DFT results

DFT-PBE predicts that PbSiC2 (R3m) has a unit-cell parameter a of 3.416 Å, a c-axis length of 17.02 Å, a ρ of 7.511 g/cm3, a mean NN distance of 1.981 Å and a shortest interatomic distance d_min of 1.843 Å. Experiment gives Th2Al (I4/mcm) a = 7.62, c = 5.86 Å (tetragonal, X-ray diffraction) and a density of 9.67 g/cm³ (tetragonal, theoretical density). DFT (r2SCAN) predicts that Th2Al (I4/mcm) has a unit-cell parameter a of 7.722 Å, a c-axis length of 5.683 Å, a ρ of 9.625 g/cm3, a mean NN distance of 3.106 Å and a shortest interatomic distance d_min of 2.842 Å. DFT (LDA) predicts that Cd substituting for In in InAlO3 (R3c) (1 in 8) has a unit-cell parameter a of 5.104 Å, a c-axis length of 13.18 Å, a mean distance between the dopant and its 6 nearest neighbours of 2.260 Å and a change in average atomic volume of 0.129 %. Experimentally, GeO2 (P3121) has a = 4.987, c = 5.652 Å (alpha-quartz type, 300 K, diffraction). DFT-PBE gives quartz-type germanium dioxide a unit-cell parameter a of 5.083 Å and a c-axis length of 5.764 Å.